1. hexagonal CsV3O6(SeO3)2 (P63): r²SCAN volume 14.3 Å³ per atom [experiment: volume 14.33 Å³/atom (298 K, diffraction)]